Simulation summary

compound & space group & method & remark & result & measured \\
\hline
TlAg2RuF8 & P2/m & DFT-HSE06 & - & theoretical minimum vertical gap between the valence and conduction bands 0.33 eV & - \\
Cs3Mn3V4O16 & P-1 & DFT-HSE06 & - & theoretical minimum vertical gap between the valence and conduction bands 2.45 eV & - \\
NaSH·H2O & C2/m & DFT-HSE06 & - & theoretical minimum vertical gap between the valence and conduction bands 4.82 eV; theoretical band gap including spin-orbit coupling 4.78 eV & - \\
Sr6YCr(BO3)6 & R-3 & DFT-HSE06 & - & theoretical minimum vertical gap between the valence and conduction bands 5.40 eV & - \\
RbFeScF6 & C2 & DFT-HSE06 & - & theoretical minimum vertical gap between the valence and conduction bands 4.20 eV & - \\
Pb4SBr6 & Cm & DFT-HSE06 & - & theoretical minimum vertical gap between the valence and conduction bands 3.01 eV; theoretical band gap including spin-orbit coupling 2.50 eV; theoretical smallest same-k valence-to-conduction gap with SOC 2.62 eV & - \\
C30H22Cl2CuN2O12 & P-1 & DFT-HSE06 & - & theoretical minimum vertical gap between the valence and conduction bands 3.57 eV & - \\
Mg2PH & R-3m & DFT-HSE06 & - & theoretical minimum vertical gap between the valence and conduction bands 3.58 eV; theoretical band gap including spin-orbit coupling 2.66 eV & - \\
NpTaO6 & C2/m & DFT-r2SCAN & - & theoretical minimum vertical gap between the valence and conduction bands 1.13 eV; theoretical band gap including spin-orbit coupling 0.92 eV & - \\
K2Pb2Ti2O7 & P-3 & DFT-HSE06 & - & theoretical minimum vertical gap between the valence and conduction bands 4.46 eV; theoretical band gap including spin-orbit coupling 4.00 eV; theoretical smallest same-k valence-to-conduction gap with SOC 4.12 eV & - \\
DyCuOSe & P4/nmm & DFT-HSE06 & 4f levels left out & theoretical minimum vertical gap between the valence and conduction bands 2.40 eV & - \\
ordered Zr0.5Ti0.5O2 & P21212 & DFT-HSE06 & - & theoretical minimum vertical gap between the valence and conduction bands 4.35 eV; theoretical band gap including spin-orbit coupling 4.34 eV & Zr0.5Ti0.5O2 (alloy, Pbcn): band gap = 3.65 eV (diffuse reflectance at room temperature) \\
LaInOSe2 & Aem2 & DFT-HSE06 & - & theoretical minimum vertical gap between the valence and conduction bands 1.86 eV; theoretical band gap including spin-orbit coupling 1.70 eV; theoretical smallest same-k valence-to-conduction gap with SOC 1.71 eV & - \\
CsSiH5 & Imma & DFT-HSE06 & - & theoretical minimum vertical gap between the valence and conduction bands 3.35 eV; theoretical band gap including spin-orbit coupling 3.12 eV & - \\
PdN2F2 & C2/m & DFT-HSE06 & - & theoretical minimum vertical gap between the valence and conduction bands 3.29 eV; theoretical band gap including spin-orbit coupling 3.03 eV & - \\
Cs3CaMg2Cl9 & P-3m1 & DFT-HSE06 & - & theoretical minimum vertical gap between the valence and conduction bands 6.51 eV; theoretical band gap including spin-orbit coupling 6.35 eV & - \\
BaHgNiF6 & P-31c & DFT-HSE06 & - & theoretical minimum vertical gap between the valence and conduction bands 4.25 eV; theoretical band gap including spin-orbit coupling 4.17 eV & - \\
RbTiI3 & P1 & DFT-HSE06 & - & theoretical minimum vertical gap between the valence and conduction bands 2.48 eV; theoretical band gap including spin-orbit coupling 2.44 eV & - \\
KNa2PuO5 & Immm & r2SCAN+U & - & theoretical minimum vertical gap between the valence and conduction bands 2.14 eV; theoretical band gap including spin-orbit coupling 1.52 eV & - \\
LiCuNiF6 & P42nm & r2SCAN+U & - & theoretical minimum vertical gap between the valence and conduction bands 1.42 eV & - \\
BiAl(BO3)2 & C2 & DFT-r2SCAN & - & theoretical minimum vertical gap between the valence and conduction bands 5.12 eV; theoretical band gap including spin-orbit coupling 4.28 eV & - \\
C17H13NO4 & P21 & DFT-HSE06 & - & theoretical minimum vertical gap between the valence and conduction bands 3.59 eV; theoretical band gap including spin-orbit coupling 3.54 eV & - \\
Ac6UO12 & R-3 & DFT-HSE06 & - & theoretical minimum vertical gap between the valence and conduction bands 3.61 eV; theoretical band gap including spin-orbit coupling 3.38 eV; theoretical smallest same-k valence-to-conduction gap with SOC 3.40 eV & - \\
CaZrTi2O7 & C2 & DFT-r2SCAN & - & theoretical minimum vertical gap between the valence and conduction bands 4.32 eV & - \\
SrCuSeF & P4/nmm & DFT-HSE06 & - & theoretical minimum vertical gap between the valence and conduction bands 2.49 eV; theoretical band gap including spin-orbit coupling 2.45 eV & SrCuSeF (P4/nmm): band gap = 2.8 eV (film, UV-vis-NIR optical transmission) \\
RbLiCoO3 & Cmcm & DFT-HSE06 & - & theoretical minimum vertical gap between the valence and conduction bands 1.89 eV & - \\
LiSrC3O3N3 & C2/c & DFT-r2SCAN & - & theoretical minimum vertical gap between the valence and conduction bands 4.75 eV & - \\
CoMnCrO4 & Imma & r2SCAN+U & - & theoretical minimum vertical gap between the valence and conduction bands 1.96 eV & - \\
pentacene (C22H14) & P21 & DFT-HSE06 & - & theoretical minimum vertical gap between the valence and conduction bands 2.97 eV; theoretical band gap including spin-orbit coupling 2.97 eV & optical gap = 3.2 eV (20 K, transmission EELS) \\
Rb3ZnNi2F9 & P-3m1 & DFT-HSE06 & - & theoretical minimum vertical gap between the valence and conduction bands 6.27 eV & - \\
barium tellurate (BaTeO4) & I41/a & DFT-HSE06 & - & theoretical minimum vertical gap between the valence and conduction bands 4.63 eV; theoretical band gap including spin-orbit coupling 4.62 eV; theoretical smallest same-k valence-to-conduction gap with SOC 4.62 eV & - \\
TiCrRuAl & F-43m & DFT-HSE06 & - & theoretical minimum vertical gap between the valence and conduction bands 0.69 eV & - \\